First-principles data

Mg$_3$Cd$_3$P$_4$ (P-42m) was studied in PET-OMat-S (machine-learned potential), where its energy of formation equals -0.2 eV per atom.

Within PET-MAD-S 1.6 (machine-learned potential), InGaAlP$_3$ (P3m1) is found to have an energy of formation of -0.5 eV per atom.

Zr3SSe5 (P3m1) was studied in PBE (remark: doubtful: it includes the strain energy of another functional's geometry), where its energy of formation equals -1.4 eV per atom.

Within SevenNet-l3i5 (machine-learned potential), PtNi$_3$Ti$_2$Si$_2$ (Pm) is found to have a shear modulus (Hill average) of 46.48 GPa and a Young's modulus (Hill average) of 128.0 GPa.

In experiments on BaNb3O6 (R3m), the volume is 13.19 Å³/atom (diffraction). BaNb$_3$O$_6$ (R3m) was studied in PET-OMat-S (machine-learned potential), where its volume equals 13 Å³ per atom.

A 2D form of GeS was studied in HSE06@PBE, where its theoretical smallest direct gap equals 1.724 eV.

Within HSE06, Mg$_2$Zn$_2$Se$_3$Te (Pm) is found to have a theoretical smallest direct gap of 2.445 eV.

Ta$_2$Nb$_2$As$_4$SbP$_3$ (Cm) (-1% (010) biaxial strain) was studied in PBEsol, where its volume equals 17 Å³ per atom.

Within PBEsol+D3, CdHgTe2 (P3m1) (-3% uniaxial strain along [11-20], other dimensions held) is found to have an energy relative to the unstrained cell of 6.787 meV/atom and a uniaxial stress, positive in tension of -2.247 GPa.

Ba2AgSb (Fm-3m) was studied in r2SCAN (remark: doubtful: the k-points may have missed a band edge, or a crossing of bands), where its theoretical smallest direct gap equals 0.817 eV.

Within HSE06@PBE, a 2D form of PtO$_2$ is found to have an ionization potential of 8.2 eV.

NbWS2Te2 (P3m1) was studied in PBE+D3(BJ), where its volume equals 21 Å³ per atom.

NbWMo$_2$S$_8$ (P3m1) (+2.25% biaxial strain parallel to (0001), zero out-of-plane strain) was studied in LDA (remark: doubtful: the average over energy may be far from the value at the Fermi level itself, and can even change the other way), where its density of states within about 0.4 eV of the Fermi level equals 0.194 states/eV per atom.

Within PBEsol, SrLiFeO$_3$ (P2/m) is found to have a volume of 13 Å³ per atom.

Within PBEsol, Ru$_2$SiO (P-6m2) is found to have a volume of 12 Å³ per atom.

Within MACE-MPA-0 (machine-learned potential), EuZn$_2$CSe (P3m1) (-3% (0001) biaxial strain) is found to have a volume of 17 Å³ per atom.

Within PBE, WMoO$_6$ (Pmm2) (-2.4% (001) biaxial strain) (remark: doubtful: the gap is so narrow that the bands may be inverted) is found to have a mean electron mass of 0.24 electron masses.

Within HSE06, a 2D form of Pt$_3$SSe$_5$ is found to have a theoretical smallest direct gap of 2.204 eV.

Hg$_4$Se$_3$Te (Pmm2) was studied in PBEsol+D3(BJ) (remark: doubtful: it includes the strain energy of another functional's geometry), where its energy of formation equals -0.1 eV per atom.

Within PET-MAD-S 1.6 (machine-learned potential), Nb$_2$Ru$_4$CuAl$_3$ (Amm2) (-0.8% (010) biaxial strain) is found to have a volume of 14 Å³ per atom.

BiInGa$_2$O$_6$ (R3) was studied in PBE0, where its theoretical band gap equals 3.6 eV.

Within PBEsol, ZrTaCN (P4/mmm) (+1.6% [001] uniaxial strain) is found to have a volume of 12 Å³ per atom.

TiSn$_2$S$_3$Se$_3$ (P3m1) was studied in r2SCAN+rVV10, where its theoretical smallest direct gap equals 0.559 eV.

As measured, unstrained SnSe2 (P-3m1) has a volume of 25.74 Å³/atom (diffraction). 1T-SnSe$_2$ (P-3m1) (-1.5% (0001) biaxial strain) was studied in MACE-MPA-0+D3(BJ) (machine-learned potential), where its volume equals 25 Å³ per atom.